With r2SCAN, we obtain for Cu2Ga2Se2TeS (P1) a formation energy per atom of -0.53 eV/atom. Calculations on HfNb4 (C2/m) with r²SCAN+SOC yield an average volume per atom of 18.8 Å³ per atom. Calculations on Mg3HgSe4 (Pmm2) with PBEsol (remark: doubtful) yield a static dielectric constant κ of 9.8. With HSE06, we obtain for Mg2Hf2SbAs (Cmcm) a density of states N(E) averaged over approximately EF ± 0.4 eV of 0.362 states/eV per atom. Calculations on WAs (Pnma) with r²SCAN+rVV10 yield an average volume per atom of 16.3 Å³ per atom. Calculations on TaCoSe5 (Cmcm) (on the lattice of TaCoTe5) with r²SCAN+rVV10 yield a spin polarization near the Fermi level of -45.10 % and a highest spin moment of any atom of 1.760 μB. With PET-OMat-S+D3(BJ) (machine-learned potential), we obtain for ZrSn3Se8 (P-3m1) (applied [11-20]–[0001] shear of +2.25%) an E(ε) − E(0) of 0.384 meV per atom and a tangential stress of 0.210 GPa. Calculations on Cs2GeI4 (I4/mmm) with r2SCAN yield an average volume per atom of 47.7 Å³ per atom. With r²SCAN+D3(BJ), we obtain for Ga2SeS (R3m) an electron band mass of 0.40 m0. With r2SCAN, we obtain for CaOF (C2/m) (under biaxial strain of +3.6% in the (001) plane) an average volume per atom of 13.5 Å³ per atom. Calculations on scandium(III) oxide (Sc2O3) (C2/m) with PBEsol yield an average volume per atom of 11.9 Å³ per atom. Experiment gives Sc2O3 (Ia-3) a volume of 11.96 Å³/atom (diffraction). With PBEsol, we obtain for PbHg5S2Te4 (P3m1) a calculated E_gap of 0.00 eV. With PET-OMat-S (machine-learned potential), we obtain for Sr3CuRuO6 (C2/c) a B0 of 98 GPa. Calculations on NbMoW2Ru4Co8 (I4mm) (under 5 GPa pressure) with PBEsol+DMFT yield a max. long-lived d moment (PM state) of 0.184 μB, a highest instantaneous on-site magnetic moment of the d electrons of 1.762 μB and a QP mass enhancement of 1.367. With PBEsol, we obtain for Ba2MnSO6 (P4/mmm) (remark: not the ground state) a magnetic moment per atom of 0.35 Bohr magnetons per atom. With PBEsol, we obtain for Hf2W2N3 (Imm2) an average volume per atom of 11.7 Å³ per atom.